First-principles data

crystal & space group & case & method & result & experimental value \\
\hline
VWC2 & P-6m2 & - & DFT-PBE & ab-plane ρ × λ 14.71 10⁻¹⁶ Ω m²; ρ_0λ along c 4.601 10⁻¹⁶ Ω m² & - \\
alpha-Tl & - & - & DFT-PBEsol & ab-plane ρ × λ 12.24 10⁻¹⁶ Ω m²; ρ_0λ along c 8.620 10⁻¹⁶ Ω m²; VRH Poisson's ratio 0.418; longitudinal sound speed in the polycrystalline material 1.938 km s⁻¹; isotropic aggregate V_S 0.729 km s⁻¹; Θ_D (elastic) 80.47 K & Poisson's ratio = 0.45 (α-Tl, hcp), longitudinal speed of sound = 1630 m/s (293 K), transverse speed of sound = 480 m/s, or 0.48 km/s, Debye temperature = 78.5 K (compiled low-temperature limit) \\
HfTe2 & P-3m1 & P = 6 GPa & PBE+D3(BJ) & ab-plane ρ × λ 16.67 10⁻¹⁶ Ω m²; ρ_0λ along c 53.37 10⁻¹⁶ Ω m² & - \\
In & I4/mmm & P = 2 GPa & PBE+D4 & ab-plane ρ × λ 6.522 10⁻¹⁶ Ω m²; ρ_0λ along c 7.401 10⁻¹⁶ Ω m² & - \\
gamma-MoC & - & - & DFT (LDA) & ab-plane ρ × λ 15.16 10⁻¹⁶ Ω m²; ρ_0λ along c 18.47 10⁻¹⁶ Ω m² & - \\
TiAgAl2 & R3m & - & DFT-PBE & ab-plane ρ × λ 13.75 10⁻¹⁶ Ω m²; ρ_0λ along c 36.35 10⁻¹⁶ Ω m² & - \\
TiMoC & P3m1 & - & DFT-PBE & ab-plane ρ × λ 21.44 10⁻¹⁶ Ω m²; ρ_0λ along c 19.48 10⁻¹⁶ Ω m² & - \\
ZrVSi2 & R-3m & cell parameters taken from ZrTaSi2 & DFT-PBE & ab-plane ρ × λ 16.21 10⁻¹⁶ Ω m²; ρ_0λ along c 14.24 10⁻¹⁶ Ω m² & - \\
YAu2 & I4/mmm & cell parameters taken from ScAu2 & DFT-PBEsol & ab-plane ρ × λ 14.43 10⁻¹⁶ Ω m²; ρ_0λ along c 13.97 10⁻¹⁶ Ω m² & - \\
Hf2CuAl & P3m1 & cell parameters taken from Ti2CuAl & DFT-PBE & ab-plane ρ × λ 13.34 10⁻¹⁶ Ω m²; ρ_0λ along c 32.28 10⁻¹⁶ Ω m² & - \\
WNiCuAl & P4mm & - & DFT-PBE & ab-plane ρ × λ 8.874 10⁻¹⁶ Ω m²; ρ_0λ along c 16.35 10⁻¹⁶ Ω m² & - \\
PtSnO2 & R-3m & cell parameters taken from PtCoO2 & DFT-PBEsol & ab-plane ρ × λ 9.559 10⁻¹⁶ Ω m² & - \\
RuRh2Ni & P3m1 & cell parameters taken from RuCo2Ni & DFT-PBEsol & ab-plane ρ × λ 4.520 10⁻¹⁶ Ω m²; ρ_0λ along c 5.112 10⁻¹⁶ Ω m² & - \\
NbAlN2 & P3m1 & cell parameters taken from NbVN2 & DFT-PBE & ab-plane ρ × λ 15.22 10⁻¹⁶ Ω m²; ρ_0λ along c 12.82 10⁻¹⁶ Ω m² & - \\
RuCoNi & I4mm & cell parameters taken from FeCoNi & DFT-PBEsol & ab-plane ρ × λ 3.959 10⁻¹⁶ Ω m²; ρ_0λ along c 6.611 10⁻¹⁶ Ω m² & - \\
alpha-Hf & - & - & DFT-PBE & ab-plane ρ × λ 15.12 10⁻¹⁶ Ω m²; ρ_0λ along c 11.88 10⁻¹⁶ Ω m²; VRH Poisson's ratio 0.282; longitudinal sound speed in the polycrystalline material 3.730 km s⁻¹; isotropic aggregate V_S 2.057 km s⁻¹; Θ_D (elastic) 241.3 K & Poisson's ratio = 0.3 (polycrystal, 97% Hf, 2.8% Zr), longitudinal speed of sound = 3840 m/s (polycrystal), transverse speed of sound = 2000 m/s (hcp), Debye temperature = 252 K (low-temperature value) \\
anti-NiAs-type NbN & - & - & DFT-PBE & ab-plane ρ × λ 25.57 10⁻¹⁶ Ω m²; ρ_0λ along c 16.99 10⁻¹⁶ Ω m² & - \\
CTa2 & P-3m1 & cell parameters taken from CV2 & DFT-PBEsol & ab-plane ρ × λ 9.679 10⁻¹⁶ Ω m²; ρ_0λ along c 10.72 10⁻¹⁶ Ω m² & - \\
hcp Li & P6_3/mmc & - & DFT-PBE & ab-plane ρ × λ 9.362 10⁻¹⁶ Ω m²; ρ_0λ along c 9.885 10⁻¹⁶ Ω m² & - \\
TaMoN & P3m1 & - & DFT-PBEsol & ab-plane ρ × λ 7.307 10⁻¹⁶ Ω m²; ρ_0λ along c 5.909 10⁻¹⁶ Ω m² & - \\
TiMo2 & I4/mmm & - & DFT-PBE & ab-plane ρ × λ 6.219 10⁻¹⁶ Ω m²; ρ_0λ along c 14.68 10⁻¹⁶ Ω m²; VRH Poisson's ratio 0.306; longitudinal sound speed in the polycrystalline material 6.090 km s⁻¹; isotropic aggregate V_S 3.222 km s⁻¹; Θ_D (elastic) 426.8 K & - \\
AlNi & R-3m & - & DFT-PBEsol & ab-plane ρ × λ 11.14 10⁻¹⁶ Ω m²; ρ_0λ along c 6.663 10⁻¹⁶ Ω m² & - \\
MoSiC2 & R3m & - & DFT-PBEsol & ab-plane ρ × λ 15.06 10⁻¹⁶ Ω m²; ρ_0λ along c 38.38 10⁻¹⁶ Ω m² & - \\
L1₁-ordered PtCu & - & P = 12 GPa & DFT-PBEsol & ab-plane ρ × λ 6.361 10⁻¹⁶ Ω m²; ρ_0λ along c 13.85 10⁻¹⁶ Ω m² & - \\